DFT results

[SevenNet-0 (machine-learned potential)] Ba2ScTaO6 (P4/mmm, no. 123): E_f = -3.18 eV atom⁻¹
[HSE06] La2Fe2SiGe3 (P-1, no. 2): calculated band gap E_g = 0.00 eV
[PET-OMat-S (machine-learned potential)] Co2Ag2Cu3 (R3m, no. 160): E_f = 0.24 eV atom⁻¹
[PBEsol] BaRuO3 (P63mc), -3% biaxial strain in the (10-10) plane: mean atomic volume = 13.6 A^3/atom [experiment: unstrained BaRuO3 (R-3m): volume 13.78 Å³/atom (diffraction)]
[r²SCAN] In4AlP3Sb2 (Imm2, no. 44): longitudinal acoustic velocity (polycrystalline average) = 4.539 km s⁻¹, S-wave velocity of the polycrystalline material = 2.497 km s⁻¹, elastic-constant Debye temperature T_D = 272.6 K
[r²SCAN] YZnGa (Imm2, no. 44): electronic density of states near the Fermi level (within about 0.2 eV) = 0.534 states/eV per atom
[HSE06] FeRh2Ga3 (P4/mmm), on the lattice of FeRh2Al3: calculated band gap E_g = 0.00 eV
[PBEsol+DMFT] Nb3B2 (P4/mbm, no. 127): largest local d moment surviving at long times in the paramagnet = 0.000 μB, largest equal-time local magnetic moment of any d shell = 1.693 μB, quasiparticle mass renormalization = 1.070